{"compound": "hexagonal WC", "space_group": "P-6m2, No. 187", "method": "HSE06 hybrid DFT", "density of electronic states g(E) within roughly 0.2 eV on either side of the Fermi level [states/eV per atom]": 0.089}
{"compound": "Al3N2As", "space_group": "P3m1", "method": "BEEF-vdW", "V/N [Å³ per atom]": 14.0}
{"compound": "orthorhombic Ga5InNPAs4", "space_group": "Pmm2, No. 25", "method": "MACE-MPA-0 (machine-learned potential)", "shear modulus (VRH average) [GPa]": 35.11, "Young's modulus E in the Hill approximation [GPa]": 90.58, "polycrystalline Poisson's ratio ν (Hill average)": 0.290, "Vickers hardness (empirical model) [GPa]": 5.301, "longitudinal sound velocity vl (polycrystalline) [km/s]": 4.798, "transverse acoustic velocity vT in polycrystalline form [km/s]": 2.609}
{"compound": "tetragonal Cu2BeSiTe4", "space_group": "I-42m, No. 121", "method": "HSE06 hybrid DFT", "remark": "without LO-TO splitting", "maximum zone-center phonon frequency (no LO-TO splitting) [1/cm]": 471}
{"compound": "cubic Na3As (sodium arsenide)", "space_group": "Pm-3m, No. 221", "method": "DFT (PBEsol)", "frequency of the lowest Γ-point optical mode (negative values denote imaginary frequencies) [1/cm]": 57.99}
{"compound": "orthorhombic Ti3SnC2Ge2", "space_group": "Pmm2, No. 25", "method": "HSE06 hybrid DFT", "V/N [Å³ per atom]": 18.2}
{"compound": "rhombohedral Zn3PbSe3Te", "space_group": "R3m, No. 160", "method": "HSE06 hybrid DFT", "E_f [eV/atom]": -0.64}
{"compound": "tetragonal CsRb2TcO4 (cesium rubidium technetium oxide)", "space_group": "I-4, No. 82", "method": "HSE06 hybrid DFT", "remark": "doubtful: two programs disagree under PBEsol", "E_f [eV/atom]": -1.51}
{"compound": "AuBO2", "space_group": "Cc", "system": "on the lattice of AgBO2", "method": "GW (G0W0@r2SCAN)", "computed band-gap energy [eV]": 2.01}
{"compound": "HfZrS4", "space_group": "P2/m", "method": "rVV10", "frequency of the lowest Γ-point optical mode (negative values denote imaginary frequencies) [1/cm]": 21.04}
{"compound": "Cs2WO2S2", "space_group": "C2/c", "system": "-2.25% biaxial strain in the (001) plane, other dimensions held", "method": "r2SCAN meta-GGA", "low-frequency dielectric constant": 5.6}
{"compound": "AgFeO2", "space_group": "I-42d", "method": "HISS", "computed direct band gap [eV]": 3.170, "maximum spin magnetic moment on a single atom [μB]": 3.973, "measured": "AgFeO2 (3-layer polytype, R-3m): optical gap = 1.82 eV (powder, diffuse reflectance)"}